According to DFT-HSE06, orthorhombic Ba₃Se₇Th [Imm2] has an a of 5.837 Å, a b-axis lattice constant of 12.537 Å and a lattice parameter c of 9.582 Å.

At the DFT-PBE level, wolframite InO₄Ta shows an a of 4.885 Å, a b-axis lattice constant of 5.875 Å and a lattice parameter c of 5.218 Å. Experimentally, InO4Ta (P2/c) has a = 4.826, b = 5.775, c = 5.155 Å (wolframite, powder XRD, on the paper's own axes).

According to revPBE+D3, rock salt OSr [Fm3̄m] has a long-wavelength transverse optical (TO) phonon frequency of 206 cm-1. Experimentally, it has a zone-centre TO phonon of 227 cm⁻¹.

According to DFT-r2SCAN, roquesite (CuInS₂) has a computed energy gap of 0.35 eV. In experiments on it, the band gap is 1.5 eV (tetragonal, direct).

At the optB88-vdW level, FeLuO₃ orthoferrite shows a spin moment of iron of 3.50 μB. In experiments on FeLuO3 (P63cm), the ordered moment is 2.84 μB (for Fe, at 6 K, by neutron diffraction, on a bulk sol-gel sample).

According to r2SCAN+rVV10, skutterudite IrSb₃ has a computed energy gap of 0.41 eV.

At the r2SCAN with independent particles and G0W0's gap, at long wavelengths level, rutile ZnF2 [P42/mnm] (on the r2SCAN structure) shows a real part of the refractive index of 1.46 and an optical birefringence of 0.0216. Experiment gives ZnF2 (P42/mnm) a refractive index of 1.497 (rutile, single crystal).

According to vdW-DF3-opt2, dolomite C₂CaMgO₆ has a V/N of 10.7 Å3/atom. Measurements on C2CaMgO6 (R-3) find a volume of 10.69 Å³/atom (diffraction).